First-principles data

pyrochlore Lu2Ti2O7 in Fd-3m (-3% biaxial strain in the (001) plane) was studied in MACE-MPA-0 (machine-learned potential), where its energy difference ΔE with respect to the unstrained lattice equals 27.05 meV/atom and its mean in-plane stress σ_∥ (positive = tensile) equals -13.03 GPa. CuCrTe2 in P-4m2, tetragonal (+2% uniaxial strain along [100], other dimensions held) was studied in DFT-PBEsol, where its average nearest-neighbour interatomic distance equals 2.572 Å, its shortest center-to-vertex distance in the Cr coordination polyhedron equals 2.608 Å and its first-shell Cr bond distance (max.) equals 2.610 Å. Within DFT-PBEsol, PbCdS2O6 in Pm, monoclinic (+1.5% biaxial strain in the (001) plane) is found to have a lattice constant a of 4.428 Å, a b lattice parameter of 5.315 Å, a lattice parameter c of 6.154 Å, a mass per unit volume of 5.807 g/cm^3, an average nearest-neighbour interatomic distance of 1.727 Å and a shortest center-to-vertex distance in the O coordination polyhedron of 1.532 Å. CdRhPtBi in F-43m, cubic was studied in DFT-PBEsol, where its mass per unit volume equals 14.18 g/cm^3, its average nearest-neighbour interatomic distance equals 2.867 Å, its lattice constant a equals 6.620 Å and its average nearest-neighbor distance at the 8-coordinate Cd site equals 2.867 Å. Within hybrid DFT (HSE06), W3MoSe8 in P-6m2, hexagonal is found to have a calculated band gap of 1.31 eV. Within SevenNet-l3i5 (machine-learned potential), a sheet of Ge is found to have an average in-plane Young's modulus of the sheet of 34.45 N/m. TaMoN2 in C2/m, monoclinic (-2.4% uniaxial strain along [010]) was studied in DFT-PBE, where its first-shell Ta bond distance (max.) equals 2.244 Å and its average transverse strain equals 0.642 %. Within rev-vdW-DF2, dolomite-type BaB2TiO6 (+2% uniaxial strain along [0001]) is found to have a calculated smallest direct gap of 2.712 eV. Within DFT (LDA), ScAl5N6 in R3, rhombohedral (+3% biaxial strain in the (11-20) plane, other dimensions held) is found to have an average nearest-neighbour interatomic distance of 1.926 Å, a shortest center-to-vertex distance in the N coordination polyhedron of 1.889 Å and a first-shell N bond distance (max.) of 2.092 Å. Within DFT-PBE, InSc3N4 in P4/mmm, tetragonal is found to have a C33 of 316.4 GPa, a C44 of 139.1 GPa, a Poisson's ratio from the Hill-averaged bulk and shear moduli of 0.219, a longitudinal acoustic velocity (polycrystalline average) of 8.225 km s⁻¹, a polycrystalline transverse sound velocity of 4.932 km s⁻¹ and a θ_D^el of 710.8 K. geikielite (MgTiO3) in R-3 (at 3 GPa) was studied in rigid-ion Morse (force field), where its cell volume per atom equals 10.4 Å³/atom. Experiment gives MgTiO3 (R-3) at ambient pressure a volume of 10.25 Å³/atom (diffraction). Within hybrid DFT (HSE06), Pb4S2SeTe in P2/m, monoclinic (-1.5% biaxial strain in the (001) plane, other dimensions held) is found to have a calculated band gap of 0.38 eV. Within SevenNet-l3i5 (machine-learned potential), Nb5C2N3 in R-3m, rhombohedral (remark: without LO-TO splitting) is found to have a highest-frequency Γ mode without LO–TO splitting of 615 1/cm. Within TPSS, Ba2Ag2CSe in P-6m2, hexagonal (at 1 GPa) (remark: doubtful) is found to have a DOS near E_F (about ±0.2 eV) of 0.087 states/eV per atom. cubic perovskite LaMnO3 was studied in DFT (LDA), where its DOS near E_F (about ±0.2 eV) equals 0.256 states/eV per atom, its spin polarization P close to the Fermi level equals -28.56 % and its max. atomic spin moment m_s equals 3.080 μB. Experimentally, LaMnO3 (Pnma) has an ordered moment of 3.7 μB (for Mn). Within DFT-PBE, AlInGa6Sb6As2 in Imm2 (-2.4% uniaxial strain along [010]) is found to have a cell volume per atom of 28.9 Å³/atom.